## InAlAsSb (space group Cm), neutral Sb vacancy (site 1 of 4), 32-atom cell, from the pure elements
rMS-RPBEl results
remark: doubtful: it includes the strain energy of another functional's geometry
energy of formation: 2.64 eV

## Cd6S4SeTe (space group P1), Ga substituting for Cd (next to 3 S and 1 Se), 1 in 24
r2SCAN results
remark: doubtful: the k-mesh, or the interpolation on it, may be too coarse
average bond length at the dopant site (4 nearest neighbors): 2.423 angstrom

## BiNi2P2Sb (space group P21, #4)
r2SCAN results
ρ: 8.145 g cm⁻³
average nearest-neighbor distance: 2.401 angstrom
lattice parameter a: 5.922 angstrom
unit-cell parameter b: 5.932 angstrom
cell length c: 5.923 angstrom
lattice angle β of the conventional cell: 91.51 degrees

## Pd2Sn3 (space group P63/mmc, #194)
HSE06 results
remark: doubtful: it includes the strain energy of another functional's geometry
formation energy from the elements: -0.53 eV per atom

## C16Nb20ScTa11 (space group P3m1, #156)
r²SCAN+SOC results
density of states within about 0.4 eV of the Fermi energy: 0.374 states/eV per atom

## ordered Ba2Zn0.5Cd0.5AsSb (space group Cm, #8)
HSE06 results
onset energy of strong light absorption (abs. coeff. 10/μm): 1.715 eV
optical reflectance for 589 nm light: 37.21 %
RI at 589 nm: 3.971
extinction coefficient k at 589 nm: 0.764
RI at 193 nm: 1.270
extinction coefficient k at 193 nm: 1.943

## Al3Ti (space group I4/mmm, #139), Sc dopant on an Al site (ScAl) (site 2 of 5), dopant: Sc, 4.17%
r2SCAN results
density of states within about 0.4 eV of the Fermi energy: 0.439 states/eV per atom

## AlB4N5 (space group Imm2, #44), neutral Al vacancy defect (VAl), supercell size: 50 atoms
LDA results
computed widest gap in the density of states around E_F: 2.672 eV
computed electronic gap between occupied and empty levels: 0.277 eV

## CdO (0001) surface (space group P63/mmc, #194), 4.7 Å slab
r2SCAN results
IP: 5.51 eV

## Ta2NbMoCo12 (space group C2), neutral Ta vacancy, 32-atom cell
PBEsol results
density of states within about 0.4 eV of the Fermi energy: 1.175 states/eV per atom
spin polarisation in the vicinity of the Fermi level: -28.14 %
total spin magnetic moment of the cell: 15.77 μB
maximum atom-resolved spin moment: 1.198 μB

## AlCs2F6Na (space group Fm-3m, #225), neutral F vacancy defect (VF), supercell size: 40 atoms
r2SCAN results
mean radial shift ⟨Δr⟩ of the defect's first neighbours (negative if inward): 0.060 angstrom
largest displacement of a host atom: 0.109 angstrom

## Ru2Rh3Pt4 (space group C2/m), (100) surface, 5.5 Å film
PET-MAD-S 1.6 (machine-learned potential) results
specific surface energy: 2.84 J/m²

## GaIr2Zn (space group P4/mmm, #123), neutral antisite Ir on the Zn sublattice (IrZn), 32-atom host supercell, chemical potentials taken from the elemental phases
r2SCAN results
remark: doubtful
energy of formation: 2.06 eV

## Ga7Te10 (space group R32, #155)
DD-r²SCANH results
computed widest gap in the density of states around E_F: 1.699 eV
computed electronic gap between occupied and empty levels: 1.699 eV

## FeMoTa2 (110) surface (space group Fm-3m, #225), 6.6 Å slab
r2SCAN results
remark: doubtful
electron work function: 4.68 eV

## GePb5Se6 (space group P-62m, #189)
PBEsol results
G_VRH: 19.10 GPa
aggregate Young's modulus Y (VRH): 50.97 GPa
Γ-point frequency of the computational cell's topmost phonon branch: 155.9 cm-1
isotropic Poisson ratio (VRH): 0.334
polycrystalline longitudinal elastic wave velocity v_l: 3.094 km/s
polycrystalline shear wave velocity: 1.544 km/s

## BaIrP (001) surface (space group Cmce, #64), 7.7 Å slab
PBEsol results
specific surface energy: 1.43 J/m²

## chalcopyrite CuInTe2, Zr dopant on a Cu site (ZrCu), site fraction 1/8
HSE06 results
remark: doubtful: the moment doesn't fit the electron count, so bands are partly filled on this k-mesh
computed widest gap in the density of states around E_F: 0.384 eV
computed electronic gap between occupied and empty levels: 0.000 eV
total spin magnetic moment of the cell: 1.748 μB
maximum atom-resolved spin moment: 0.851 μB
experiment: undoped CuInTe2 (I-42d): band gap = 0.95 eV

## Ag4Zn5Al (space group P4/mmm)
PET-OMat-S (machine-learned potential) results
mean atomic volume: 16.2 Å^3/atom

## CaSb2F12 (space group C2), sheet, 2 layers
LDA results
conduction band minimum below the vacuum level: 6.43 eV

## AuRh3Y4 (space group P4/mmm, #123), neutral Au vacancy defect (VAu), 32-atom host supercell, chemical potentials taken from the elemental phases
r²SCAN+SOC results
remark: doubtful: it includes the strain energy of another functional's geometry
energy of formation: 1.93 eV

## ordered In0.4Ga0.2Al0.4P0.6Sb0.4 (space group C2, #5)
HSE06 results
computed bandgap energy: 1.33 eV

## Ti4NbMo3C4 (space group R3m), neutral Mo-on-Ti antisite (site 1 of 2), 24-atom cell
LDA results
density of states within about 0.4 eV of the Fermi energy: 0.808 states/eV per atom

## Hf2NiP (010) surface (space group P21/m, #11), 3.6 Å slab
MACE-MPA-0 (machine-learned potential) results
specific surface energy: 2.04 J/m²